At the r²SCANh level, rhombohedral AgPa(BO3)2 [#148] shows a calculated bandgap energy of 3.61 eV.

At the DFT-PBE level, KCrSe2 [Fd-3m] shows a volume per atom of 23.5 Å³/atom.

At the DFT-HSE06 level, hexagonal barium titanium trisulfide [#194] shows a calculated bandgap energy of 0.14 eV. Experimentally, it has a band gap of 0.35 eV (lowest absorption edge in polarised infrared transmission).

According to DFT-r2SCAN, Hf4Al3 [P6/mmm] has a formation energy of -0.45 eV atom⁻¹.